First-principles data

1. CdIn₆As₄Sb₃ (P1), pair in the close arrangement: r2SCAN defect pairing energy (negative when pairing is favourable) 0.124 eV
2. zinc silicon nitride (R3m), neutral Zn vacancy, supercell size: 28 atoms, reference: pure elements: PBEsol E_form 3.6 eV
3. InSc₂N₃ (P3m1), (112̄0)-oriented surface, 3.4 Å thin film: LDA ionization energy 4.3 eV
4. Ti₅NbN₆ (C2/m): PET-OMAD-S (machine-learned potential) bulk modulus K 274 GPa
5. rhombohedral K₂Sn₂O₃, substitutional Sb on the Sn site, substituted fraction x = 1/8: PBE cell length a 6.114 angstrom, lattice parameter c 14.33 angstrom, average distance from the impurity site to the 3 nearest atoms 2.014 angstrom, atomic volume change ΔΩ/Ω_0 -1.923 %
6. cubic boron phosphide, (110)-oriented surface, 16.0 Å thin film: LDA ionization energy 5.6 eV
7. PdNiSi₂ (Pmn2₁): PBEsol enthalpy of formation -0.6 eV/atom
8. InZrCN (P4/mmm), (110)-oriented surface, 9.3 Å thin film: LDA (remark: doubtful: it includes the strain energy of another functional's geometry) surface formation energy 1.2 J m⁻²
9. InGaN₂ (Cm): PBE smallest interatomic separation 1.945 angstrom
10. alpha-GeSe (Pnma), sheet, 3 layers: LDA electron affinity 3.8 eV [experiment: GeSe (Pnma): electron affinity = 4.27 eV (ionisation energy less the band gap)]
11. Ti₂NP (R3̄m), substitutional Se on the P site, 14.3% Se doping: optB88-vdW (remark: doubtful: the average over energy may be far from the value at the Fermi level itself, and can even change the other way) density of states within about 0.4 eV of the Fermi energy 0.457 states/eV per atom
12. ScInSi₂O₇ (C2), substitutional Zn on the In site, substituted fraction x = 1/4: PBEsol cell length a 6.516 angstrom, length of lattice vector b 8.566 angstrom, lattice parameter c 4.721 angstrom, average distance from the impurity site to the 6 nearest atoms 2.143 angstrom, atomic volume change ΔΩ/Ω_0 -0.693 %
13. Ca₂WMoO₈ (C2), substitutional N on the O site (site 1 of 4), 12.5% N doping: WC calculated largest gap near E_F 2.084 eV, calculated energy gap between occupied and unoccupied states 0.419 eV
14. MgZnO₂ (R3m), substitutional Fe on the Zn site, in-plane biaxial strain of +3%, (0001) orientation (pseudocubic {111}), 1-in-7 substitution: revPBE (remark: doubtful: the moment doesn't fit the electron count, so bands are partly filled on this k-mesh) calculated largest gap near E_F 1.145 eV, calculated energy gap between occupied and unoccupied states 0.000 eV [experiment: Mg0.5Zn0.5O (alloy): band gap = 4.5 eV (film, metastable solid solution)]
15. geikielite (magnesium titanate): HSE03 calculated smallest valence-to-conduction band gap at the same k-point 5.053 eV [experiment: band gap = 3.7 eV (geikielite)]
16. cubic gallium phosphide: PBE bulk modulus K 78 GPa [experiment: bulk modulus = 88 GPa (293 K)]
17. fluorite-type AuIn₂, (111)-oriented surface, 11.6 Å thin film: PBE mean nearest-neighbour distance 2.891 angstrom, distance between the top and bottom atomic planes of the slab 9.637 angstrom, smallest interatomic separation 2.887 angstrom
18. CsCl-type TiFe, substitutional Pt on the Fe site, substituted fraction x = 1/16: PBEsol cell length a 2.928 angstrom, average distance from the impurity site to the 8 nearest atoms 2.611 angstrom, atomic volume change ΔΩ/Ω_0 1.596 %
19. zinc-blende aluminum antimonide: PBE mean atomic volume 30 Å³/atom [experiment: volume = 28.86 Å³/atom (diffraction)]
20. Si₃GeSn₂ (P3m1), (112̄0)-oriented surface, H-terminated 8.4 Å slab: PBE surface energy referenced to the bulk and molecular H₂ 0.202 J m⁻²
21. MgV2O6 (C2/m): SCAN calculated VBM–CBM gap 2.8 eV
22. Al₄GeO₈ (C2/m): SevenNet-0 (machine-learned potential) bulk modulus K 165 GPa
23. As₄P₃Cl₃ (Pc), substitutional S on the P site (site 1 of 3), substituted fraction x = 1/12: PBE+D3(BJ) cell length a 3.654 angstrom, length of lattice vector b 9.827 angstrom, lattice parameter c 13.52 angstrom, average distance from the impurity site to the 3 nearest atoms 2.523 angstrom, atomic volume change ΔΩ/Ω_0 -0.085 %
24. 6H-zinc sulfide, (101̄0)-oriented surface, 11.1 Å thin film: LDA ionization energy 5.3 eV [experiment: ZnS (phase not stated): ionisation energy = 7.5 eV]